Computed values

PBEsol gives monoclinic Ge5Si7C4 (Pm) (under uniaxial strain of +1% in the [001] direction) a volume of 16 Å³ per atom.

PET-OMat-S (machine-learned potential) predicts that orthorhombic Y4PdAl3 intermetallic (Pmm2) has a volume of 24 Å³ per atom.

SevenNet-0 (machine-learned potential) predicts that Ru (under uniaxial strain of +1.5% in the [11-20] direction) has a volume of 14 Å³ per atom. Experiment gives unstrained Ru (P63/mmc) a volume of 13.57 Å³/atom (diffraction).

optB88-vdW predicts that tetragonal In2GaAl2N5 (indium gallium aluminum nitride) (I-4m2) has a volume of 13 Å³ per atom.

rVV10 predicts that p-chloranil (C6Cl4O2) has a volume of 16 Å³ per atom. Experiment gives C6Cl4O2 (P21/c) a volume of 16.71 Å³/atom (123 K, diffraction).

r²SCAN+rVV10 predicts that trigonal GeAs4STe6 (P-3m1) (+1.5% isotropic strain within the (0001) plane) has a volume of 27 Å³ per atom.

TM predicts that hexagonal TiNbGaC (titanium niobium gallium carbide) (P-6m2) has a volume of 14 Å³ per atom.

optB88-vdW predicts that orthorhombic CS2 (Pbcn) (external pressure of 1 GPa) has a volume of 23 Å³ per atom.

PET-OMAD-S+D3(BJ) (machine-learned potential) predicts that alpha-CF4 (C2/c) (external pressure of 1 GPa) has a volume of 12 Å³ per atom. In experiments on CF4 (C2/c) at ambient pressure, the volume is 13.32 Å³/atom (diffraction).

PET-OMAD-S (machine-learned potential) gives tetragonal LaCu6As2 (lanthanum copper arsenide) (P4/mmm) a volume of 15 Å³ per atom.

r²SCAN+D3(BJ) predicts that monoclinic ZnAl2SnN4 (zinc aluminum tin nitride) (Cm) has a volume of 12 Å³ per atom.

PBEsol predicts that cubic MgPd2Zn intermetallic (Pm-3m) has a volume of 15 Å³ per atom.